Simulation summary

| formula | space group | system | lab value | method | remark | result |
|---|---|---|---|---|---|---|
| Ir2Co7Ni | P3m1 | - | - | PET-OMat-S (machine-learned potential) | - | V/N 11.9 Å³ per atom |
| PtAg15 | P-6m2, No. 187 | - | - | PET-OMAD-S (machine-learned potential) | - | V/N 16.5 Å³ per atom |
| orthorhombic perovskite CaZrO3 | - | under 8 GPa pressure | CaZrO3 (Pnma) at ambient pressure: volume 12.87 Å³/atom (diffraction) | HSE06 hybrid DFT | - | V/N 12.3 Å³ per atom |
| Au3PSSe3 | Cm | - | - | DFT (PBEsol) | - | average distance from the Au site to its 4 nearest neighbors 2.615 Å |
| Ba2SrMgTe4 | P2/m, No. 10 | - | - | HSE06 hybrid DFT | - | calculated lowest direct band-gap energy E_dir 2.221 eV; directionally averaged hole effective mass (harmonic mean) 0.358 m0 |
| NbPt3Se6Te2 | P3m1 | - | - | r2SCAN+D3(BJ) | doubtful | cell parameter along the c axis 22.20 Å |
| RhAgCu2 | Pmm2, No. 25 | - | - | r2SCAN meta-GGA | - | elastic Debye temperature θ_D 310.1 K |
| K2PdF3Br | Amm2 | - | - | DFT (PBEsol) | - | bulk elastic modulus 22 GPa |